Formula; Space group; System; Theory; Remark; Result; measured
trigonal CGe₄Sn₃; P3m1, no. 156; at 6 GPa; HSE06; -; average DOS within approximately ±0.2 eV of the Fermi level 0.083 states/eV per atom; -
cubic Mo₃W; Pm-3n, no. 223; -; LDA; -; average DOS within approximately ±0.2 eV of the Fermi level 0.586 states/eV per atom; -
orthorhombic Cr₃V; Immm, no. 71; -; TM; -; "average DOS within approximately ±0.2 eV of the Fermi level 0.531 states/eV per atom; average vF 5.226 10⁵ m/s"; -
Ti2CN; I41/amd; -; HSE06; -; average DOS within approximately ±0.2 eV of the Fermi level 0.237 states/eV per atom; -
cubic MoZn₆; Fm-3m, no. 225; -; AM05; -; average DOS within approximately ±0.2 eV of the Fermi level 0.731 states/eV per atom; -
trigonal N₅NbTa₃V; P3m1, no. 156; -; r2SCAN-L; -; average DOS within approximately ±0.2 eV of the Fermi level 0.053 states/eV per atom; -
InGa2BSb4; R3m; -; HISS; -; average DOS within approximately ±0.2 eV of the Fermi level 0.028 states/eV per atom; -
hcp Cd; P63/mmc; at 6 GPa; SOGGA; doubtful: the k-mesh, or the interpolation on it, may be too coarse; "average DOS within approximately ±0.2 eV of the Fermi level 0.268 states/eV per atom; average vF 11.60 10⁵ m/s; polarization-averaged intraband plasma energy 8.287 eV; Drude ħω_p (ab-plane component) 7.128 eV; intraband plasma frequency ωp (E ∥ c) 10.22 eV; directionally averaged resistivity–mean free path product 10.27 10⁻¹⁶ Ω m²"; -
MgTi2C; R3m; -; PBEsol; -; "average DOS within approximately ±0.2 eV of the Fermi level 0.693 states/eV per atom; average vF 2.698 10⁵ m/s; isotropic shear modulus μ (Hill approximation) 35.61 GPa; Young's modulus E in the Hill approximation 95.64 GPa; C11 229.5 GPa; C12 77.70 GPa"; -
cubic AuHfPtZn; F-43m, no. 216; -; r2SCAN+SOC; -; "average DOS within approximately ±0.2 eV of the Fermi level 0.447 states/eV per atom; average vF 7.080 10⁵ m/s"; -
tetragonal CuIr₂Rh; I-4m2, no. 119; on the lattice of Ir2RhPt; HSEsol; -; "average DOS within approximately ±0.2 eV of the Fermi level 0.759 states/eV per atom; average vF 4.774 10⁵ m/s"; -
hexagonal Ga₅PdSc₃; P-62m, no. 189; -; r²SCAN; -; average DOS within approximately ±0.2 eV of the Fermi level 0.247 states/eV per atom; -
rhombohedral C₂Mo₂Nb; R-3m, no. 166; -; r²SCAN; -; average DOS within approximately ±0.2 eV of the Fermi level 0.496 states/eV per atom; -
YCd5; F-43m; -; r²SCAN; -; average DOS within approximately ±0.2 eV of the Fermi level 0.447 states/eV per atom; -
monoclinic Bi₂Ni; C2/m, no. 12; -; LDA; -; average DOS within approximately ±0.2 eV of the Fermi level 0.480 states/eV per atom; -
tetragonal AuTa; P4/mmm, no. 123; -; r2SCAN+rVV10; -; "average DOS within approximately ±0.2 eV of the Fermi level 0.603 states/eV per atom; average vF 6.783 10⁵ m/s"; -
tetragonal CuHfZr; P4/mmm, no. 123; -; PBEsol; doubtful: the average over energy may be far from the value at the Fermi level itself, and can even change the other way; average DOS within approximately ±0.2 eV of the Fermi level 0.563 states/eV per atom; -
hexagonal scandium monosulfide (ScS); P-6m2, no. 187; -; LDA; -; "average DOS within approximately ±0.2 eV of the Fermi level 1.320 states/eV per atom; average vF 2.240 10⁵ m/s"; -
cubic Co₂FeGa; Fm-3m, no. 225; +1.5% uniaxial strain along [111]; PBEsol; -; "average DOS within approximately ±0.2 eV of the Fermi level 0.289 states/eV per atom; average vF 5.885 10⁵ m/s; spin polarization near the Fermi level 52.02 %; max. atomic spin moment ms 2.770 μB; strain energy 2.710 meV/atom; tension-positive uniaxial stress 5.028 GPa"; -
monoclinic IrV; P2₁/m, no. 11; -; PBEsol; -; "average DOS within approximately ±0.2 eV of the Fermi level 1.222 states/eV per atom; average vF 2.879 10⁵ m/s; polarization-averaged intraband plasma energy 5.311 eV; directionally averaged resistivity–mean free path product 6.817 10⁻¹⁶ Ω m²"; -
tetragonal Ag₂AuIn; P4mm, no. 99; on the lattice of AuInSn2; HISS+SOC; doubtful: it relaxed to a cell whose proportions differ from the given one's by over 8%; "average DOS within approximately ±0.2 eV of the Fermi level 0.271 states/eV per atom; average vF 10.75 10⁵ m/s"; -
L21 AlCo₂Ti; -; -; r²SCAN; -; "average DOS within approximately ±0.2 eV of the Fermi level 0.295 states/eV per atom; average vF 4.583 10⁵ m/s; spin polarization near the Fermi level 98.96 %; max. atomic spin moment ms 0.817 μB"; ordered moment 0.35 μB (for Co)
hexagonal SeSn₂; P6₃/mmc, no. 194; -; WC; doubtful; average DOS within approximately ±0.2 eV of the Fermi level 0.402 states/eV per atom; -
Hf2ZnIn; P4/mmm; -; optB88-vdW; -; "average DOS within approximately ±0.2 eV of the Fermi level 0.809 states/eV per atom; average vF 3.436 10⁵ m/s"; -
trigonal C₄Si₃Ta; P3m1, no. 156; -; MS-PBEl; -; average DOS within approximately ±0.2 eV of the Fermi level 0.301 states/eV per atom; -
tetragonal AlIr₃V₂; P4/mmm, no. 123; -; r²SCAN; -; "average DOS within approximately ±0.2 eV of the Fermi level 0.744 states/eV per atom; polarization-averaged intraband plasma energy 5.710 eV; Drude ħω_p (ab-plane component) 6.043 eV; intraband plasma frequency ωp (E ∥ c) 4.976 eV; directionally averaged resistivity–mean free path product 8.114 10⁻¹⁶ Ω m²; product of resistivity and electron mean free path in the ab plane 6.839 10⁻¹⁶ Ω m²"; -
rhombohedral Ir₂PtSc₄; R-3m, no. 166; -; HSE06; -; average DOS within approximately ±0.2 eV of the Fermi level 0.478 states/eV per atom; -
LaNiAl4Ge2; R-3m; -; r²SCAN; -; average DOS within approximately ±0.2 eV of the Fermi level 0.197 states/eV per atom; -
PdCu3; I4/mmm; -; HSE06; -; "average DOS within approximately ±0.2 eV of the Fermi level 0.236 states/eV per atom; average vF 11.08 10⁵ m/s"; -
SrAl2H2; P-3m1; -; PBEsol; -; "average DOS within approximately ±0.2 eV of the Fermi level 0.057 states/eV per atom; polarization-averaged intraband plasma energy 1.713 eV; Drude ħω_p (ab-plane component) 1.756 eV; directionally averaged resistivity–mean free path product 96.66 10⁻¹⁶ Ω m²; product of resistivity and electron mean free path in the ab plane 94.60 10⁻¹⁶ Ω m²"; -
ScAg4Al; F-43m; on the lattice of ScCu4Al; SCAN; -; average DOS within approximately ±0.2 eV of the Fermi level 0.193 states/eV per atom; -
orthorhombic AlTa₂Zn; Amm2, no. 38; +2% biaxial strain in the (001) plane; r²SCAN; -; "average DOS within approximately ±0.2 eV of the Fermi level 0.431 states/eV per atom; average vF 4.202 10⁵ m/s; strain energy 13.38 meV/atom; mean in-plane stress (negative in compression) 6.450 GPa"; -